formula, symmetry, case, theory, remark, result, measured
MnFe3Al, P21/c, (011) surface, DFT (r2SCAN), -, E_surf 1.95 J m⁻², -
Fe3Pt2, I4/mmm, (101) surface, DFT (r2SCAN), -, E_surf 2.30 J m⁻², -
η2-AlCu, C2/m, -, DFT (r2SCAN), -, volumetric mass density 5.49 g/cm³; energy above the convex hull of competing phases -13 meV/atom; cohesive energy 3.98 eV atom⁻¹; total DOS at the Fermi energy 0.19 per eV per atom, density = 5.31 g/cm³ (η)
Al2Ag9Sr (111) surface, I4_1/amd, -, DFT (r2SCAN), -, E_surf 0.99 J m⁻², -
Na2LiCuCO7P, P2_1/m, -, r²SCAN+U, -, shear modulus G 30 GPa; elastic modulus 78 GPa, -
C40 TaSi2 (20-21) surface, -, -, DFT (r2SCAN), -, work function Φ 4.43 eV, TaSi2 (P6222): work function = 4.71 eV (298 K)
Ti8C4O3, C2/m, -, DFT (r2SCAN), -, formation enthalpy -1.72 eV atom⁻¹, -
BiLiF4, I4_1/a, -, r²SCAN+rVV10, -, formation enthalpy -2.84 eV atom⁻¹, -
SnCo2, Cmcm, -, DFT (r2SCAN), the magnetic order is undecided, max. atomic moment 1.75 Bohr magnetons; magnetisation μ0M 0.75 T; magnitude of the spin polarization at the Fermi level 61 %, "SnCo2 (P63/mmc): saturation moment per atom = 0.2667 μB (polycrystal, 10 K, magnetometry)"
PbLi2F6, P-31m, -, DFT (r2SCAN), -, mean atomic volume 11.2 Å³/atom, -
kolbeckite (ScPO4·2H2O), -, -, the RPA on the volume (on r²SCAN's orbitals), -, RPA atomic volume 10.32 Å³/atom, "volume = 10.27 Å³/atom (293 K, diffraction)"
TeBr, C2/m, -, optB86b-vdW, -, magnetic moment per atom 0.00 μB/atom, -
Sn3Ti5, P6_3/mcm, -, DFT (r2SCAN), -, magnetic moment per atom 0.00 μB/atom, -
Ta2Zr3C5, R-3m, -, DFT (r2SCAN), -, formation enthalpy -0.92 eV atom⁻¹, -
Bi4PbTe7, P-3m1, -, hybrid DFT (HSE06), -, computed energy band gap 0.87 eV, band gap = 0.2 eV
omeiite (OsAs2), Pnnm, -, GW (G0W0 from r²SCAN), -, computed energy band gap 1.01 eV, "optical gap = 0.9 eV (298 K, approximate, diffuse reflectance)"
Fe4MgBaO7, Cc, -, r²SCAN+U, -, shear modulus G 37 GPa; elastic modulus 101 GPa, -
CoSr4SbO8, Cmmm, -, DFT (r2SCAN), -, B0 114 GPa, -
Ba3LaH8, Pm-3m, -, PBE0, -, mean atomic volume 19.0 Å³/atom, -
MnCo3, Pmmn, -, DFT (r2SCAN), -, volumetric mass density 8.27 g/cm³; energy above the convex hull of competing phases 181 meV/atom; cohesive energy 4.28 eV atom⁻¹; total DOS at the Fermi energy 0.86 per eV per atom, -
BiGeTe3, P-31m, -, r²SCAN+D4, -, magnetic moment per atom 0.00 μB/atom, -
BaKBO3, C2/m, -, r²SCAN+rVV10, -, formation enthalpy -2.74 eV atom⁻¹, -
chalcopyrite CdSnAs2, I-42d, (110) surface, DFT (r2SCAN), -, valence band maximum below the vacuum level 5.17 eV, -
Zn3HgSe4, Pmn2_1, -, hybrid DFT (HSE06), -, elastic modulus 65.3 GPa; shear modulus G 25 GPa; bulk modulus (K) 58 GPa, -